HSE06 hybrid DFT gives CsBaAs (F-43m) a theoretical band gap of 1.33 eV.
r2SCAN meta-GGA gives Pd4S (#114) a theoretical band gap of 0.00 eV.
r2SCAN meta-GGA gives β-ZrNiH (#63) a theoretical band gap of 0.00 eV.
HSE06+D3 predicts that Ga2S3 (#119) has a theoretical band gap of 2.44 eV. Measurements on Ga2S3 (Cc) find a band gap of 3.2 eV.
r2SCAN meta-GGA predicts that Ta2N3F (C2/m) has a theoretical band gap of 2.09 eV.
HSE06+D3 predicts that Rb2Ca2Mg3(CO3)6 (#148) has a theoretical band gap of 6.31 eV.
HSE06 hybrid DFT predicts that K2Se2S (Cmc21) has a theoretical band gap of 1.80 eV.
HSE06 hybrid DFT gives WZ InP a theoretical band gap of 1.42 eV. In experiments on InP (P63mc), the band gap is 1.42 eV (nanostructure, 300 K, photoluminescence).